First-principles data

Formula  Symmetry  Functional  Remark  Bulk modulus [GPa]  experiment
cubic NbN  Fm-3m, cubic  DFT (PBEsol)  -  338  bulk modulus 348 GPa
rhombohedral Y4IrCuZn2  R-3m, rhombohedral  PET-MAD-S 1.6 (machine-learned potential)  -  74  -
GaSb  P63/mmc  PET-OMAD-S (machine-learned potential)  -  63  GaSb (zincblende, F-43m): bulk modulus 56.3 GPa
cubic Ba2AlTaO6  Fm-3m, cubic  r2SCAN meta-GGA  -  178  -
orthorhombic Ag4CuAuIn2  Pmm2, orthorhombic  SevenNet-0 (machine-learned potential)  -  89  -
CsLaTe2  R-3m  DFT (PBEsol)  -  27  -
B2 CoGa  Pm-3m  r2SCAN meta-GGA  -  202  -
orthorhombic In2AlN3  Immm, orthorhombic  r2SCAN meta-GGA  -  207  -
hexagonal Sc2MgSnO6  P-6m2, hexagonal  MACE-MPA-0+D3(BJ) (machine-learned potential)  -  150  -
tetragonal SnS2  I-42d, tetragonal  DFT (PBEsol)  -  12  SnS2 (P-3m1): bulk modulus 27.9 GPa
trigonal YScInN3  P3m1, trigonal  DFT (PBE)  -  170  -
beta-GaSe  -  PBE+D3(BJ)  -  31  GaSe (P-6m2): bulk modulus 28.6 GPa (the Reuss average, which is a lower bound, from measured elastic constants)
SnGe2SiO8  Immm  DFT (PBEsol)  -  231  -
monoclinic Cd5Pb3Te8  Cm, monoclinic  PET-MAD-S 1.6 (machine-learned potential)  -  26  -
MnFeCo6  P4/mmm  MEAM (force field)  -  200  -
orthorhombic PdAg7  Pmm2, orthorhombic  MACE-MPA-0 (machine-learned potential)  -  88  -
rock-salt BN  -  GFN1-xTB (tight binding)  -  376  BN (c-BN, F-43m): bulk modulus 398.6 GPa
orthorhombic TaMoPt2  Pmm2, orthorhombic  MACE-MPA-0 (machine-learned potential)  -  254  -
MoSiC2  P63mc  DFT (PBEsol)  -  224  -
ZrMoN2  P-6m2  MACE-MPA-0 (machine-learned potential)  doubtful: it relaxed to a cell whose proportions differ from the given one's by over 8%  222  -
tetragonal ordered Ga0.5Al0.5P  P-4m2, tetragonal  CHGNet 0.3.0 (machine-learned potential)  -  74  -
cuprite (Cu2O)  -  DFT (PBEsol)  -  130  bulk modulus 105 GPa
hexagonal Ba2Ag2CS  P-6m2, hexagonal  PET-OMAD-S (machine-learned potential)  -  54  -
monoclinic YSc6InN8  C2/m, monoclinic  PET-OMat-S (machine-learned potential)  -  184  -